DFT results

Measurements on TiSe2 (P-3m1) at ambient pressure find a volume of 21.60 Å³/atom (diffraction). Within LDA, 1T-TiSe2 (at 1.5 GPa) is found to have a mean atomic volume of 19.2 A^3/atom. Within LDA, TiWAl6 (space group C2/m) is found to have an electronic density of states near the Fermi level (within about 0.2 eV) of 0.255 states/eV per atom. Within optB86b-vdW, ThTc2Si2 (space group I4/mmm, No. 139) (+0.8% biaxial strain in the (001) plane) (remark: doubtful) is found to have a strain energy of 0.797 meV per atom. Within LDA, Cd2PI (space group P3m1) (-2.4% biaxial strain in the (0001) plane, other dimensions held) is found to have a lowest ω_opt(Γ) (< 0 if imaginary) of 25.05 1/cm. Mg4ZrN4 (space group P-43m, No. 215) was studied in PET-MAD-S 1.6 (machine-learned potential), where its E_f equals -0.95 eV per atom. Ge5Sn (space group I-4m2, No. 119) was studied in PBE (remark: doubtful), where its electronic density of states near the Fermi level (within about 0.2 eV) equals 0.062 states/eV per atom. Within bond-order (force field), Cd2SeTe (space group R3m, No. 160) (+2% biaxial strain in the (0001) plane, other dimensions held) is found to have a strain energy of 7.854 meV per atom and a direction-averaged in-plane stress σip (positive for tension) of 1.937 GPa. Within PBEsol, AuCu3In4 (space group P2/m, No. 10) is found to have a mean atomic volume of 19.2 A^3/atom. Nb2W2S7Se (space group Pm, No. 6) (-2.4% uniaxial strain along [100]) was studied in PBE+D3(BJ), where its mean atomic volume equals 18.0 A^3/atom. ScZrVMn (space group Pmmm) (+2.25% shear strain between [100] and [010]) was studied in PW91 (remark: not the ground state), where its net spin moment equals 1.03 μB per atom. Within SevenNet-l3i5 (machine-learned potential), InGa4AlSb6 (space group P3m1, No. 156) (remark: without LO-TO splitting) is found to have a maximum zone-center phonon frequency (no LO-TO splitting) of 259 1/cm. Within r2SCAN, TiSiO4 (space group Cmmm, No. 65) (+0.5% biaxial strain in the (001) plane) is found to have a directional harmonic mean hole mass ⟨1/mh*⟩⁻¹ of 1.839 m_e, a strain energy of 0.662 meV per atom and a direction-averaged in-plane stress σip (positive for tension) of 2.306 GPa.